First-principles data

HISS gives Ga2Al3N5 (I-4m2) a calculated largest spacing between adjacent energy levels near the Fermi level of 5.053 eV and a calculated E_LUMO − E_HOMO of 5.053 eV. Measurements on Ga2Al3N5 (alloy, P63mc) find a band gap of 5.0 eV (film, 10 K, band-edge photoluminescence peak).

DFT-HSE06 gives Al-site Ga (Ga(Al)) (site 2 of 5) in InAl5P2Sb4 (Cm) (20% Ga-doped) a calculated largest spacing between adjacent energy levels near the Fermi level of 0.569 eV and a calculated E_LUMO − E_HOMO of 0.569 eV.

DFT-HSE06 predicts that Nb-site Hf (Hf(Nb)) (3-fold site) in hexagonal perovskite Ba5Nb4O15 (substitution level 1/4) has a calculated largest spacing between adjacent energy levels near the Fermi level of 2.898 eV, a calculated E_LUMO − E_HOMO of 0.000 eV, a M_tot per cell of 1 μB and a max. atomic spin moment m_s of 0.316 μB. As measured, undoped Ba5Nb4O15 (P-3m1) has a band gap of 3.91 eV (powder, diffuse reflectance onset).

DFT-r2SCAN predicts that Fe-site Pb (Pb(Fe)) in iron vanadate (Pnc2) (substitution level 1/4) (remark: not the ground state) has a calculated largest spacing between adjacent energy levels near the Fermi level of 0.666 eV and a calculated E_LUMO − E_HOMO of 0.000 eV. As measured, undoped FeVO4 (P-1) has an optical gap of 2.1 eV.

PBEsol+D3(BJ) gives chalcopyrite magnesium germanium phosphide a calculated largest spacing between adjacent energy levels near the Fermi level of 1.405 eV and a calculated E_LUMO − E_HOMO of 1.405 eV. In experiments on MgGeP2 (sphalerite, F-43m), the band gap is 2.0 eV.

DFT-r2SCAN gives NiO (R-3m) a calculated largest spacing between adjacent energy levels near the Fermi level of 2.299 eV and a calculated E_LUMO − E_HOMO of 2.299 eV. Measurements on it find a band gap of 4.0 eV (powder, O K-edge x-ray emission and absorption).

DD-PBE0 predicts that red lead (Pbam) has a calculated largest spacing between adjacent energy levels near the Fermi level of 2.076 eV and a calculated E_LUMO − E_HOMO of 2.076 eV. When Pb3O4 (P42/mbc) is measured, the band gap is 2.1 eV (n-type).

DD-RSH-CAM predicts that Zr-site vanadium in zirconium trisulfide (P21/m) (substitution level 1/8) (remark: doubtful: the k-points may have missed a band edge, or a crossing of bands) has a calculated largest spacing between adjacent energy levels near the Fermi level of 2.207 eV and a calculated E_LUMO − E_HOMO of 2.207 eV. As measured, undoped ZrS3 (ZrSe3 type, P21/m) has an optical gap of 2.2 eV (optical absorption).